First-principles data

cubic Cu₃N, +2.25% biaxial strain in the (001) plane, other dimensions held
functional: r²SCAN
remark: without LO-TO splitting
highest phonon wavenumber at q = 0 (without LO–TO splitting): 673 cm-1
observed: Cu3N (cubic anti-ReO3, Pm-3m): highest zone-centre phonon 629.1 cm⁻¹ (film, FTIR reflectivity and transmissivity)

Br4 Cl1 Ga2 I1 (space group Cm)
functional: r²SCAN+D3(BJ)
remark: doubtful
reciprocal of the direction-averaged inverse hole effective mass: 1.390 m0

beryllium copper gallium selenide BeCuGaSe₃ (space group Cm)
functional: r²SCAN
softest optical mode frequency at q = 0 (negative if unstable): 69.94 cm-1

Ag1 Al2 C2 Cl8 Cu1 O2 (space group P1)
functional: r²SCAN+D3(BJ)
mass per unit volume: 2.479 g/cm³
⟨d_NN⟩: 1.863 Å
cell parameter a: 6.880 Å
length of lattice vector b: 6.977 Å
c-axis lattice parameter: 8.520 Å
average distance from Cu to the nearest atom: 1.808 Å

SrGe2Se3 (space group P-3m1)
functional: optB88-vdW
remark: without LO-TO splitting
highest phonon wavenumber at q = 0 (without LO–TO splitting): 183 cm-1

RhCoAl2 (space group Fm-3m)
functional: r²SCAN
computed band gap: 0.00 eV

Rh-Cu compound Rh₂Cu₃ (space group R3̄m)
functional: MACE-MPA-0 (machine-learned potential)
remark: without LO-TO splitting
highest phonon wavenumber at q = 0 (without LO–TO splitting): 316 cm-1

Zr4Si2CN (space group P-3m1)
functional: optB86b-vdW
formation energy: -1.07 eV atom⁻¹

Ge1 O6 Si1 Sr2 (space group P2₁)
functional: PBEsol
reciprocal of the direction-averaged inverse hole effective mass: 4.176 m0
G_Hill: 31.15 GPa
VRH Young's modulus: 79.50 GPa
Poisson's ratio (Voigt–Reuss–Hill average): 0.276
polycrystalline P-wave velocity: 4.851 km/s

Hg1 Li2 Se4 Si1 (space group I4̄2m)
functional: PET-OMAD-S (machine-learned potential)
G_Hill: 13.60 GPa
VRH Young's modulus: 36.20 GPa
second-order elastic constant C11: 52.96 GPa
second-order elastic constant C12: 35.20 GPa
second-order elastic constant C13: 26.40 GPa
second-order elastic constant C33: 43.62 GPa

cesium rubidium selenide CsRbSe (space group P4₂/mmc)
functional: mBEEF
formation energy: -1.22 eV atom⁻¹

Cs2Al2P2S (space group C2/m)
functional: PBEsol
K_0: 31 GPa

In5 N4 P1 (space group R3m)
functional: LDA
average DOS within approximately ±0.2 eV of the Fermi level: 0.065 states/eV per atom

cesium zinc silicide Cs₂ZnSi (space group Cmcm)
functional: SCAN
formation energy: -0.06 eV atom⁻¹

CuTaAl6 (space group P4/mmm)
functional: vdW-DF-C09
remark: doubtful: it includes the strain energy of another functional's geometry
formation energy: -0.08 eV atom⁻¹

Pb4Zn2Se5Te (space group P-3m1)
functional: PBEsol
average DOS within approximately ±0.4 eV of the Fermi level: 0.087 states/eV per atom
G_Hill: 22.31 GPa
VRH Young's modulus: 59.38 GPa
second-order elastic constant C11: 79.18 GPa
second-order elastic constant C12: 47.94 GPa
second-order elastic constant C13: 45.39 GPa